orthorhombic LaGaOSe2 (space group Pbcm) by r2SCAN+D3(BJ)-ATM → V/N 20.2 A^3/atom
La2In2Se5S (space group Cm) by vdW-DF3-opt2 → V/N 29.7 A^3/atom
orthorhombic BaSrAg4Ge2Si2 (space group Amm2), +4.5% (001) biaxial strain by SevenNet-l3i5 (machine-learned potential) → V/N 23.0 A^3/atom
orthorhombic Rh2CdIn3 (space group Fmmm) by r²SCAN → V/N 21.0 A^3/atom
CuAlSnTe4 (space group I-4) by MACE-MPA-0 (machine-learned potential) → V/N 32.2 A^3/atom
trigonal RbCu3SSe (space group P3m1) by rSCAN → V/N 25.8 A^3/atom
orthorhombic CdHg3ZnSe5 (space group Imm2) by PET-OMAD-S (machine-learned potential) → V/N 27.3 A^3/atom
monoclinic BiPTe (space group C2/m), at 1 GPa by rev-vdW-DF2 (remark: doubtful) → V/N 27.9 A^3/atom
tetragonal ordered Fe3Sn0.5Si0.5 (space group P4/mmm) by AM05 → V/N 11.7 A^3/atom
tetragonal ScZr4TiSi4 (space group P4/m) by r²SCAN → V/N 18.2 A^3/atom
LuNbO4 (space group Cmcm) by r²SCAN → V/N 15.6 A^3/atom
2H-WSe2 (space group P63/mmc) by GFN1-xTB (tight binding) → V/N 18.9 A^3/atom; vs measured: volume 20.15 Å³/atom (diffraction)
tetragonal ScInAl2N4 (space group I-4) by MS1 → V/N 12.6 A^3/atom
tetragonal B4P2BiSb (space group P-4m2) by MS0 → V/N 15.0 A^3/atom
tetragonal AlSb (space group P4_2/mnm), uniaxial strain ∥ [110]: -0.5% by LC-ωPBE → V/N 29.4 A^3/atom; vs measured: unstrained AlSb (F-43m): volume 28.86 Å³/atom (diffraction)
orthorhombic Sr2CuO3 (space group Immm), uniaxial strain ∥ [001]: +1% by PBEsol → V/N 14.2 A^3/atom; vs measured: unstrained Sr2CuO3 (Immm): volume 14.54 Å³/atom (diffraction)
cubic Ba2SrMg (space group F-43m) by HSE06 → V/N 48.5 A^3/atom
orthorhombic La3SbAs2 (space group Immm) by r²SCAN → V/N 31.6 A^3/atom
MgHgO2 (space group R-3m), at 16 GPa by optB88-vdW → V/N 12.1 A^3/atom
VSiO2 (space group R-3m) by r²SCAN → V/N 9.6 A^3/atom
monoclinic TaMo5 (space group P2/m), uniaxial strain ∥ [100]: -1% by WC → V/N 15.8 A^3/atom
tetragonal HfPt2Si2 (space group I4/mmm) by r²SCAN → V/N 15.9 A^3/atom
tetragonal In2GaAsSb2 (space group P-4m2), at 2 GPa by r²SCAN → V/N 29.7 A^3/atom
triclinic Te2O3F2 (space group P-1), -1% (001) biaxial strain by r2SCAN+D3(BJ) → V/N 14.2 A^3/atom